First-principles data

Formula  Space group  Case  Functional  Remark  Result  experimental value
Pt2ZnGa2  P-3m1, No. 164  -  LDA  -  average DOS within approximately ±0.2 eV of the Fermi level 0.292 states/eV per atom; isotropic shear modulus μ (Hill approximation) 50.87 GPa; Young's modulus E in the Hill approximation 138.6 GPa; C11 226.9 GPa; C12 123.0 GPa; C13 130.8 GPa  -
Cd3BaO4  Cmmm, No. 65  -  r2SCAN  -  average DOS within approximately ±0.2 eV of the Fermi level 0.075 states/eV per atom  -
B20 MnSi  P213  +1% biaxial strain in the (110) plane  PBEsol  -  average DOS within approximately ±0.2 eV of the Fermi level 0.678 states/eV per atom; spin polarization near the Fermi level -39.36 %; largest local magnetic moment (spin contribution) 0.981 μ_B; strain energy per atom 3.045 meV per atom; average of the two in-plane principal stresses (tension taken as positive) 4.534 GPa  unstrained MnSi (B20, P213): ordered moment 0.4 μB (for Mn, approximate, helical ordered state)
Cr3Te2Se2  C2/m  -  r2SCAN+rVV10  -  average DOS within approximately ±0.2 eV of the Fermi level 0.353 states/eV per atom; spin polarization near the Fermi level 99.72 %; largest local magnetic moment (spin contribution) 3.616 μ_B  -
TiZr8  P6/mmm, No. 191  -  HSE06  -  average DOS within approximately ±0.2 eV of the Fermi level 0.671 states/eV per atom  -
AlCo3  Pm-3m, No. 221  +3% (001) biaxial strain  PBEsol  -  average DOS within approximately ±0.2 eV of the Fermi level 1.552 states/eV per atom; mean Fermi speed 1.598 10⁵ m/s; spin polarization near the Fermi level -78.17 %; largest local magnetic moment (spin contribution) 1.474 μ_B; magnetocrystalline anisotropy energy E_MCA (positive favors an easy axis) 0.021 meV per atom; magnetocrystalline anisotropy energy density (positive for an easy axis) 0.314 MJ/m³  -
NiIrCu6  P4/mmm  +2% biaxial strain in the (001) plane  HSE06  -  average DOS within approximately ±0.2 eV of the Fermi level 0.395 states/eV per atom  -
Mo2WSe6  C2/m  -  LDA  -  average DOS within approximately ±0.2 eV of the Fermi level 0.558 states/eV per atom  -
CrMnSe4  C2/m, No. 12  -  HSE06  -  average DOS within approximately ±0.2 eV of the Fermi level 0.248 states/eV per atom; spin polarization near the Fermi level 37.91 %; largest local magnetic moment (spin contribution) 3.682 μ_B  -
Pt2Zr2O  P4/mmm, No. 123  -  LDA  -  average DOS within approximately ±0.2 eV of the Fermi level 0.699 states/eV per atom; isotropic shear modulus μ (Hill approximation) 61.64 GPa; Young's modulus E in the Hill approximation 168.7 GPa; C11 354.6 GPa; C12 149.6 GPa; C13 143.2 GPa  -
Ti2S2SeTe  Cm, No. 8  pressurized to 1 GPa  rev-vdW-DF2  -  average DOS within approximately ±0.2 eV of the Fermi level 0.332 states/eV per atom  -
MnGa4  Im-3m  +4.5% shear strain between [110] and [001]  v2-sregTM  not the ground state  average DOS within approximately ±0.2 eV of the Fermi level 0.311 states/eV per atom; spin polarization near the Fermi level 56.00 %; largest local magnetic moment (spin contribution) 0.887 μ_B  MnGa4 (Im-3m): ordered moment 0.8 μB (for Mn, at 1.5 K, by neutron powder diffraction, on a polycrystal)
ordered W0.25Mo0.75  P2/m, No. 10  +0.75% uniaxial deformation along [001]  r2SCAN  -  average DOS within approximately ±0.2 eV of the Fermi level 0.529 states/eV per atom; mean Fermi speed 7.537 10⁵ m/s; strain energy per atom 0.930 meV per atom; uniaxial tensile stress (negative in compression) 2.637 GPa  -
Mg2La3Sn  Cmmm, No. 65  -  PBEsol  -  average DOS within approximately ±0.2 eV of the Fermi level 0.958 states/eV per atom  -
HfAuZn4  P6/mmm  -1.6% uniaxial strain along [0001]  HSE06  -  average DOS within approximately ±0.2 eV of the Fermi level 0.282 states/eV per atom  -
Y2MnNi4P3  P-4m2  -  LDA  -  average DOS within approximately ±0.2 eV of the Fermi level 0.617 states/eV per atom; spin polarization near the Fermi level 4.48 %; largest local magnetic moment (spin contribution) 2.708 μ_B  -
Ti5Hf  Amm2, No. 38  -  MS-PBEl  -  average DOS within approximately ±0.2 eV of the Fermi level 0.988 states/eV per atom  -
Pt7In  Fm-3m, No. 225  -  LAK  doubtful  average DOS within approximately ±0.2 eV of the Fermi level 1.024 states/eV per atom  -
L21 TiCu2Al  -  -  r2SCAN  -  average DOS within approximately ±0.2 eV of the Fermi level 0.406 states/eV per atom; mean Fermi speed 5.191 10⁵ m/s; isotropic shear modulus μ (Hill approximation) 66.79 GPa; Young's modulus E in the Hill approximation 174.4 GPa; C11 191.4 GPa; C12 128.4 GPa  -
BaAgZn6  P4/mmm, No. 123  -  r2SCAN  -  average DOS within approximately ±0.2 eV of the Fermi level 0.453 states/eV per atom  -
Fe2Co2Sn  R-3m, No. 166  -  LDA  -  average DOS within approximately ±0.2 eV of the Fermi level 0.928 states/eV per atom; spin polarization near the Fermi level -54.83 %; isotropic shear modulus μ (Hill approximation) 67.49 GPa; Young's modulus E in the Hill approximation 182.5 GPa; C11 343.6 GPa; C12 158.3 GPa  -
Ti5Rh4Pt  P4/mmm, No. 123  -  BLYP  -  average DOS within approximately ±0.2 eV of the Fermi level 1.204 states/eV per atom  -
BaCaRuBO6  F-43m, No. 216  -  PBEsol  not the ground state  average DOS within approximately ±0.2 eV of the Fermi level 0.524 states/eV per atom; spin polarization near the Fermi level -6.07 %; largest local magnetic moment (spin contribution) 0.574 μ_B  -
Mg3GaSn4  Pmmm, No. 47  -1% (001) biaxial strain  LDA  -  average DOS within approximately ±0.2 eV of the Fermi level 0.434 states/eV per atom  -
ordered Nb3Al0.5Ga0.5  Pm-3, No. 200  at the lattice parameters of Nb6AlSn  PBEsol  -  average DOS within approximately ±0.2 eV of the Fermi level 1.487 states/eV per atom  -
Sc2OsAu  P4/mmm, No. 123  -  HSEsol  -  average DOS within approximately ±0.2 eV of the Fermi level 0.341 states/eV per atom; mean Fermi speed 7.410 10⁵ m/s; isotropic shear modulus μ (Hill approximation) 59.78 GPa; Young's modulus E in the Hill approximation 157.5 GPa; C11 252.4 GPa; C12 94.88 GPa  -
UCr2  Imma, No. 74  -  HSEsol  -  average DOS within approximately ±0.2 eV of the Fermi level 0.997 states/eV per atom  -
CuCN2  P6_3/mmc, No. 194  -  r2SCAN-L  -  average DOS within approximately ±0.2 eV of the Fermi level 0.716 states/eV per atom  -
Mn2NiMg3  P4/mmm, No. 123  at the lattice parameters of Mn2NiAl3  BLYP  -  average DOS within approximately ±0.2 eV of the Fermi level 0.572 states/eV per atom; spin polarization near the Fermi level -38.61 %; largest local magnetic moment (spin contribution) 2.613 μ_B  -
PtPdSi2  Fm-3m  -  TM  -  average DOS within approximately ±0.2 eV of the Fermi level 0.299 states/eV per atom; mean Fermi speed 9.479 10⁵ m/s  -
Hf2CAs  P6_3/mmc, No. 194  -  HSE06  -  average DOS within approximately ±0.2 eV of the Fermi level 0.370 states/eV per atom  -
ZrRuCo4  F-43m, No. 216  -  r2SCAN  -  average DOS within approximately ±0.2 eV of the Fermi level 0.956 states/eV per atom; spin polarization near the Fermi level -51.02 %; largest local magnetic moment (spin contribution) 1.735 μ_B  -